Computed values

We ran DFT (PBEsol) on ordered HgSe₀.₅Te₀.₅(112̄0) surface [P3m1] (8.8 Å thick layer) and found that its E_vac − E_CBM is 4.4 eV.

When zinc blende gallium bismuthide [F4̄3m] is calculated with DFT (PBE), the density of states N(E) averaged over approximately EF ± 0.4 eV is 0.149 states/eV per atom.

We ran DFT (r2SCAN) on Pt2Mo-type VNi₂(001) surface (11.1 Å thick layer) and found that its workfunction is 5.0 eV.

When CuPt-ordered GaP₀.₅As₀.₅ [R3m] is calculated with DFT (PBEsol), the lattice parameter a is 3.922 angstrom and the unit-cell parameter c is 19.22 angstrom.

We ran DFT (PBE) on Ni₂AuAg(010) surface [C2/m] (4.2 Å thick layer) and found that its density of states N(E) averaged over approximately EF ± 0.2 eV is 1.036 states/eV per atom, its degree of spin polarisation around EF is -64.58 % and its maximum spin magnetic moment on a single atom is 0.736 μ_B.

We ran hybrid DFT (HSE06) on beta-gallium nitride(110) surface (6.4 Å thick layer) and found that its theoretical min. direct gap is 2.799 eV. As measured, bulk GaN (zincblende, F-43m) has a band gap of 3.3 eV (0 K, direct).

We ran r²SCAN+SOC on germanium(0001) surface [P6₃/mmc] (7.4 Å thick layer) and found that its workfunction is 3.8 eV. In the lab, Ge (cubic, Fd-3m) shows a work function of 4.8 eV (300 K).

When aluminum antimonide(110) surface (4.4 Å thick layer) is calculated with DFT (PBEsol), the theoretical band gap Eg is 1.4 eV. Experimentally, bulk AlSb (F-43m) has a band gap of 1.6 eV.

When MgZn₂S₂Se(112̄0) surface [P3m1] (4.0 Å thick layer) is calculated with DFT (PBE), the surface energy σ is 0.3 J/m².

We ran MS2 on a two-dimensional (2D) nanosheet of ordered GeSe₀.₂₅S₀.₇₅ (remark: doubtful: it includes the strain energy of another functional's geometry) and found that its ΔE_mix vs. isostructural 2D GeSe and 2D GeS is 6.396 meV atom⁻¹.

When aluminum phosphide [Imm2] (biaxially strained by +0.8% in the (110) plane) is calculated with HSE06@PBE, the theoretical largest energy gap near the Fermi level is 2.281 eV and the theoretical E_gap (HOMO-LUMO) is 2.281 eV. When unstrained AlP (zincblende, F-43m) is measured, the band gap is 2.45 eV (298 K, indirect).

When CdHgSeTe(112̄0) surface [R3m] (8.9 Å thick layer) is calculated with HSEsol, the E_vac − E_CBM is 4.1 eV.

When a neutral V(C) center (next to 3 Ta and 3 Zr) in ZrTa₂C₃ [P3̄m1] (24-atom host supercell) is calculated with DFT (PBE), the density of states N(E) averaged over approximately EF ± 0.4 eV is 0.315 states/eV per atom.

When a Mo(Ta) center in Li₂TaNbO₆ [R3] (1/4 substitution) is calculated with DFT (PBE), the substitution energy E_sub is 3.8 eV.

When α-lead fluoride [Pnma] is calculated with LAK, the theoretical min. direct gap is 5.136 eV. As measured, PbF2 (Fm-3m) has a band gap of 5.84 eV (298 K, reflectance).

We ran BKS (force field) on the (110) surface of stishovite (silica) (8.8 Å thick layer) and found that its surface energy σ is 3.0 J/m². As measured, SiO2 (phase not stated) has a mean surface energy of 0.307 J/m² (silica).

We ran DFT (r2SCAN) on Hg substituting for Al in GaAlNAs [R3m] (1 in 7) (remark: doubtful: it includes the strain energy of another functional's geometry) and found that its substitution energy E_sub is 0.9 eV.

When ε-dititanium nitride(001) surface [P4₂/mnm] (4.5 Å thick layer) is calculated with DFT (PBE), the workfunction is 3.2 eV.

When a two-dimensional (2D) nanosheet of WSSe [Pm] (N = 2 layers) is calculated with PBE+D3(BJ), the energy of cleavage is 0.6 J/m².

When InGaPSb(112̄0) surface [P3m1] (6.4 Å thick layer) is calculated with DFT (PBE), the theoretical band gap Eg is 0.3 eV.

When RuIr(112̄0) surface [R3̄m] (8.1 Å thick layer) is calculated with DFT (PBE), the density of states N(E) averaged over approximately EF ± 0.2 eV is 1.357 states/eV per atom.

When Sr₂TiMnO₆ [P4/mmm] is calculated with DFT (PBEsol) (remark: not the ground state), the maximum spin magnetic moment on a single atom is 2.570 μ_B.

We ran PBE0@PBE on a (10-10) film of GaSb (about 8 Å thick, with P for the outermost Sb) and found that its ionisation energy is 6.0 eV.

When the (101̄0) surface of greenockite (cadmium sulfide) (7.1 Å thick layer) is calculated with CHGNet 0.3.0+D3(BJ) (machine-learned potential), the surface energy σ is 0.4 J/m².

We ran DFT (LDA) on Al₂NP(112̄0) surface [P3m1] (8.6 Å thick layer) (remark: doubtful: it includes the strain energy of another functional's geometry) and found that its surface energy σ is 0.5 J/m².

When a neutral Zr(Hf) center in ordered Hf₀.₅Zr₀.₅N [P6̄m2] (biaxially strained by -1.2% in the (0001) plane, cell of 36 atoms) is calculated with DFT (PBE), the density of states N(E) averaged over approximately EF ± 0.4 eV is 0.258 states/eV per atom.

We ran DFT (PBE) on GaAlN2 [Cm] and found that its lattice parameter a is 11.65 angstrom, its unit cell dimension b is 3.173 angstrom and its unit-cell parameter c is 5.490 angstrom.

When a (101̄0) slab of SnCu (thickness ~7 Å, Ta replacing the outermost Sn atoms) is calculated with DFT (PBEsol), the average nearest-neighbour interatomic distance is 2.489 angstrom, the thickness excluding van der Waals radii is 4.612 angstrom and the distance from a substituted site to the nearest host atom in the film is 2.527 angstrom.

We ran DFT (PBE) on a Ga(Mg) center (next to 1 Se and 3 Te) in Mg₃SeTe₂ [P6₃mc] (1/18 substitution) (remark: doubtful) and found that its cell spin magnetic moment is 0.334 μ_B and its maximum spin magnetic moment on a single atom is 0.081 μ_B.

When a Pb(Nb) center (site 5 of 5) in ordered Ta₀.₃₇₅Nb₀.₆₂₅N [Pm] (10% Pb substitution) is calculated with DFT (r2SCAN), the density of states N(E) averaged over approximately EF ± 0.4 eV is 0.195 states/eV per atom.

When α-cristobalite-like carbon dioxide(001) surface (7.0 Å thick layer) is calculated with PBE+D4, the ionisation energy is 9.1 eV.

When Ca substituting for Y (site 3 of 3) in Y3In2Al2GaN8 [Cm] (1 in 6) is calculated with DFT (PBEsol), the lattice parameter a is 21.20 angstrom, the unit cell dimension b is 3.197 angstrom, the unit-cell parameter c is 5.645 angstrom, the ⟨dNN⟩ (dopant site, 6-fold coordination) is 2.368 angstrom and the change in cell volume per atom is -0.259 %.